platinum silicide (Pt<sub>4</sub>Si) (space group I4/m) was studied in r2SCAN, where its ħω_p (intraband, unscreened) equals 5.97 eV, its lowest bare plasma energy over all polarisations equals 5.27 eV, its lowest plasmon energy equals 17.82 eV, its quasi-static Q<sub>LSPR</sub> (−ε<sub>1</sub>/ε<sub>2</sub>) at 633 nm equals 0.47, its fraction of incident sunlight absorbed by an opaque specimen equals 35 % and its luminous transmittance T<sub>lum</sub> for a 10 nm thin film equals 29 %.
the Sc-Pd-Pt-Au compound Sc<sub>4</sub>PdPt<sub>2</sub>Au (space group R-3m) was studied in r2SCAN, where its width of the energy range where the principal components of Re ε differ in sign equals 0.00 eV and its mean imaginary dielectric constant ε₂ due to interband transitions at wavelengths of 800 to 2500 nm equals 20.
sodium strontium silver arsenide (Na<sub>2</sub>SrAg<sub>2</sub>As<sub>2</sub>) (space group R-3m) was studied in r2SCAN, where its mean atomic volume equals 23.0 Å³ per atom.
the Ba-Ga-Sn compound Ba<sub>2</sub>GaSn<sub>2</sub> (space group C2/m) was studied in r2SCAN, where its Ga–Sn nearest-neighbor distance equals 2.81 Å, its Ba–Sn nearest-neighbor distance equals 3.36 Å and its Ba–Ga nearest-neighbor distance equals 3.53 Å.
SrAg2Ga6 (space group Immm) was studied in r2SCAN, where its calculated band gap equals 0.00 eV.
magnesium zinc cobalt oxide (MgZn<sub>4</sub>Co<sub>6</sub>O<sub>16</sub>) (space group Cm) was studied in HSE06, where its calculated minimum direct energy gap equals 0.89 eV.
Within r2SCAN+rVV10, KMgInP2 (space group C2/m) is found to have a K-site V<sub>zz</sub> of -2.11 ×10²¹ V/m², a η of the EFG at K of 0.30, a K NQCC (absolute value) of 3.07 MHz, a highest ν<sub>NQR</sub>(K) of 1.56 MHz, a Mg-site V<sub>zz</sub> of 0.88 ×10²¹ V/m² and a η of the EFG at Mg of 0.50.
Within r2SCAN, Y2Sc6Zr (space group P-62m) is found to have a net magnetic moment μ of 0.00 μB per atom.
Within r2SCAN+rVV10, nickel palladium telluride (Ni<sub>2</sub>PdTe<sub>6</sub>) (space group P-31m) is found to have a color coordinate L* of 87, an a* coordinate in CIELAB color space of -2, a CIE b* of 6 and a CIELAB chroma C* of 7.
Within r2SCAN, the Hf-Ti-Nb compound HfTi<sub>4</sub>Nb (space group P2<sub>1</sub>/m) is found to have an average Bader charge of Hf of -0.37 e, an average Bader charge of Ti of 0.33 e and an average Bader charge of Nb of -0.95 e.
strontium manganese molybdenum oxide (Sr<sub>2</sub>MnMoO<sub>6</sub>) (space group P2<sub>1</sub>/c) was studied in HSE06, where its size of the largest magnetic moment inside any manganese atomic sphere equals 4.18 μ_B. Experimentally, it has an ordered moment of 4.17 μB (for Mn, 1.8 K, neutron powder diffraction).
francium niobium sulfide (FrNbS<sub>4</sub>) (space group C2/c) was studied in r2SCAN+rVV10, where its energy above hull (E<sub>hull</sub>) equals 75 meV per atom, its mass per unit volume equals 3.65 g/cm3 and its formation energy with SOC equals -1.033 eV/atom.
Within r2SCAN, Ca2Pd3Si5 (space group Ibam) is found to have a ħω_p (intraband, unscreened) of 3.65 eV, a lowest bare plasma energy over all polarisations of 3.00 eV, a lowest plasmon energy of 16.60 eV, a quasi-static Q<sub>LSPR</sub> (−ε<sub>1</sub>/ε<sub>2</sub>) at 633 nm of 0.32, a fraction of incident sunlight absorbed by an opaque specimen of 40 % and a luminous transmittance T<sub>lum</sub> for a 10 nm thin film of 34 %.
CeKP<sub>4</sub>O<sub>12</sub> (space group P2<sub>1</sub>) was studied in r2SCAN+U shifted to the HSE06 gap, where its energy at which direct absorption first reaches 1 per micrometre equals 6.84 eV, its calculated excess of the optical onset over the energy gap equals 1.97 eV, its energy at which direct absorption first reaches 10 per micrometre equals 10.05 eV, its absorption coefficient at 589 nm from direct transitions equals 0.00 per μm and its ideal solar cell efficiency for a 0.5 μm thick absorber with direct absorption only equals 0.0 %.
the Y-Ag-Al compound YAg<sub>6</sub>Al<sub>6</sub> (space group Immm) was studied in r2SCAN, where its interband contribution to ε<sub>2</sub> at 3 eV equals 19 and its interband contribution to ε<sub>2</sub> at 5 eV equals 4.5.
Au<sub>2</sub>BaSiSe<sub>3</sub>S (space group P1) was studied in r2SCAN+rVV10, where its elastic modulus c<sub>11</sub> equals 85.2 GPa, its elastic modulus c<sub>12</sub> equals 28.6 GPa, its elastic modulus c<sub>13</sub> equals 28.3 GPa, its elastic modulus c<sub>22</sub> equals 39.7 GPa, its elastic modulus c<sub>23</sub> equals 29.1 GPa and its elastic modulus c<sub>33</sub> equals 39.5 GPa.